* L12 NbRu3 [Pm-3m]: LDA (remark: without LO-TO splitting) highest Γ-point phonon frequency 218 cm-1
* CoN [F-43m], at 6 GPa: HISS (remark: without LO-TO splitting) highest Γ-point phonon frequency 714 cm-1
* K5BrI4 [I4/mmm]: PET-MAD-S 1.6 (machine-learned potential) (remark: without LO-TO splitting) highest Γ-point phonon frequency 139 cm-1
* 3R-WS2 [R3m], at 2 GPa: rev-vdW-DF2 (remark: without LO-TO splitting) highest Γ-point phonon frequency 429 cm-1 [experiment: WS2 (P63/mmc) at ambient pressure: highest zone-centre phonon 438.3 cm⁻¹ (powder, 300 K, infrared reflectance)]
* Hg3ZnSeTe3 [Pmm2], +0.8% biaxial strain in the (001) plane: Stillinger-Weber (force field) (remark: without LO-TO splitting) highest Γ-point phonon frequency 258 cm-1
* NbCo2Cu [Fm-3m], lattice fixed to that of NbCo2Al: HSE06 (remark: doubtful; without LO-TO splitting) highest Γ-point phonon frequency 253 cm-1
* CsCaAt3 [P6_3/mmc]: PBEsol (remark: without LO-TO splitting) highest Γ-point phonon frequency 228 cm-1
* HgGa4P4Te [R3m]: r2SCAN (remark: without LO-TO splitting) highest Γ-point phonon frequency 370 cm-1
* In3Al2PSb4 [R3m], +2% biaxial strain in the (0001) plane: PET-OMat-S (machine-learned potential) (remark: without LO-TO splitting) highest Γ-point phonon frequency 399 cm-1
* LiInGe2O6 [R3]: SevenNet-0 (machine-learned potential) (remark: without LO-TO splitting) highest Γ-point phonon frequency 685 cm-1
* MnCo5Ni2 [I4/mmm], lattice fixed to that of MnCo5Pt2: r2SCAN (remark: without LO-TO splitting) highest Γ-point phonon frequency 258 cm-1
* VNi [P2_1/m], uniaxial strain ε = -0.8% along [010]: MEAM (force field) (remark: without LO-TO splitting) highest Γ-point phonon frequency 352 cm-1
* Ge2NiF6 [P-3]: r²SCAN+rVV10 (remark: doubtful; without LO-TO splitting) highest Γ-point phonon frequency 481 cm-1
* LiAl2 [Fm-3m]: SOGGA (remark: without LO-TO splitting) highest Γ-point phonon frequency 489 cm-1
* Hg4ZnSe2Te3 [Imm2], strained +4.5% in shear between [001] and [010]: PET-OMAD-S (machine-learned potential) (remark: without LO-TO splitting) highest Γ-point phonon frequency 183 cm-1
* Pd2AgZn [P4/mmm]: PET-OMat-S (machine-learned potential) (remark: without LO-TO splitting) highest Γ-point phonon frequency 199 cm-1